PBEsol predicts that a neutral Ge(i) center in La2Ni3GaGe4 (P-4m2, #115) (relative to the pure elements, supercell of 30 atoms) has a formation enthalpy of 2.5 eV.
r2SCAN predicts that InGaAl2S6 (C2/c, #15) has an a of 13.06 angstrom, a b lattice parameter of 11.85 angstrom and a length of lattice vector c of 6.670 angstrom.
PBEsol gives copper-site vanadium in chalcopyrite CuGaTe2 (1-in-10 replacement) a cell spin magnetic moment of 3.926 μ_B and a maximum local spin moment of 2.638 μ_B.
HSE06 predicts that SiGe (P21, #4) has a calculated bandgap of 1.1 eV. When Si0.5Ge0.5 (alloy, amorphous) is measured, the optical gap is 1.45 eV (film, hydrogenated a-Si,Ge:H, about 50 at.% Ge, glow discharge, Tauc plot).
r2SCAN gives a neutral V(Ca) center (next to 12 Ca) in Ca4La (R-3m, #166) (in the calcium-rich limit, using a cell of 35 atoms) a formation enthalpy of 1.2 eV.
r2SCAN predicts that AgInS2O8 (C2/m) has a heat of formation of -1.5 eV/atom.
HSE06 gives tetragonal TaNi3(100) surface (7.2 Å slab) a work function of 4.5 eV.
HSE06 predicts that TaGe2(11-20) surface (P6222, #180) (9.1 Å slab) has a calculated bandgap of 0.0 eV. Measurements on bulk TaGe2 (C40, P6222) find a band gap of 0 eV (a metal, no gap).
r2SCAN+SOC gives HfPt7 (I4/mmm, #139) a calculated bandgap of 0.0 eV.
PBEsol+SOC gives D03 Fe3Ge a magnetization M of 1.4 Bohr magnetons per atom. In the lab, it shows a saturation moment per atom of 1.323 μB (saturation magnetisation).
r2SCAN gives Sn substituting for In (site 1 of 5) in In5Al2Sb7 (Cm) (1 in 15) (remark: doubtful) a ΔE_sub of 1.0 eV.
vdW-DF-cx predicts that MgZrPdZn (F-43m, #216) has an average DOS within approximately ±0.2 eV of the Fermi level of 0.518 states/eV per atom and a mean magnitude of the group velocity on the Fermi surface of 3.857 10⁵ m/s.
RS-DDH predicts that Ga3Al4P7 (R3, #146) has a calculated largest eigenvalue gap in the neighborhood of the Fermi level of 2.312 eV and a calculated ε(lowest unoccupied) − ε(highest occupied) of 2.312 eV.
PBEsol gives V3WO8 (Immm, #71) a volume of 10 Å³/atom.
r2SCAN predicts that Au3Cu5 (Cmmm, #65) has an a of 7.483 angstrom, a b lattice parameter of 7.700 angstrom and a length of lattice vector c of 3.840 angstrom.
r2SCAN+rVV10 gives an atomically thin sheet of MnBr2 (P63mc, #186) (2 ML) an E_vac − E_VBM of 6.5 eV.
r2SCAN gives In7GaAs8 (Cmm2, #35) an a of 8.566 angstrom, a b lattice parameter of 17.11 angstrom and a length of lattice vector c of 6.047 angstrom.
PBEsol gives Sr2ZnSb2 (Cmc21, #36) a density ρ of 5.159 g/cc, a ⟨dNN⟩ of 2.960 angstrom, an a of 4.628 angstrom, a b lattice parameter of 17.28 angstrom, a length of lattice vector c of 7.795 angstrom and a mean interatomic distance between zinc and its 4 nearest neighbouring atoms of 2.798 angstrom.
PBEsol+DMFT gives an atomically thin sheet of Hf2VSnS8 (P2/m, #10) (2 ML) a long-time d-shell moment in the paramagnet (maximum over sites) of 1.073 μ_B, an instantaneous d-shell moment (maximum over sites) of 1.854 μ_B and a m*/m_band of 2.739.
r2SCAN gives a neutral V(Ga) center (site 3 of 5) in InGa5P4As2 (Pm, #6) (24 atoms/cell) a mean outward displacement of first-shell atoms from the defect site of -0.549 angstrom and a maximum change in position of a host atom of 2.136 angstrom.
BEEF-vdW gives Fe2CoPt(100) surface (I-4m2, #119) (5.4 Å slab) (remark: doubtful: it includes the strain energy of another functional's geometry) a surface energy γ of 2.2 J/m^2.
MACE-MPA-0 (machine-learned potential) gives a neutral Ca vacancy (14-fold site) in Ca2Ir2GeSi (P4mm) (24-atom cell, from the pure elements) a formation enthalpy of 2.0 eV.
HSE06 gives CoAg3Ti2Al2 (C222) an average DOS within approximately ±0.4 eV of the Fermi level of 0.365 states/eV per atom.
HSE06 gives a neutral B(i) center in Sr3Ta4O12 (Im-3, #204) (relative to the pure elements, supercell of 38 atoms) (remark: doubtful: it includes the strain energy of another functional's geometry) a formation enthalpy of 3.7 eV.
PET-MAD-S 1.6 (machine-learned potential) gives BaMgBiF(100) surface (P4/nmm, #129) (13.9 Å slab) a surface energy γ of 0.7 J/m^2.
PBEsol predicts that Fe5GaAl4(110) surface (P4/mmm, #123) (6.0 Å slab) has a surface energy γ of 2.2 J/m^2.
r2SCAN predicts that BaNiGa3 (I4mm, #107) has a heat of formation of -0.4 eV/atom.
SevenNet-l3i5 (machine-learned potential) gives ZnCd5B2P2O14 (P1, #1) an energy relative to the composition-weighted average of Zn3BPO7 and Cd3BPO7 in their Cm forms of 8.225 meV/atom.
PBEsol gives a neutral In(Sc) center (site 1 of 3) in YSc6InN8 (C2/m, #12) (relative to the pure elements, supercell of 32 atoms) a formation enthalpy of 4.5 eV.
r2SCAN predicts that a (11-20) thin film of ScInAl (about 14 Å thick, with gallium in place of the outermost aluminum) has an average DOS within approximately ±0.2 eV of the Fermi level of 0.457 states/eV per atom.
optB88-vdW gives a Sb(Se) center in Sr5Se4Te (I4/m, #87) (1-in-16 replacement) (remark: doubtful: differences from other cells or methods may come from unequal k-meshes, smearings or other settings) a maximum local spin moment of 0.251 μ_B.
HSE06 gives Sc4CSn2(001) surface (I4/mmm, #139) (14.8 Å slab) a calculated bandgap of 0.3 eV.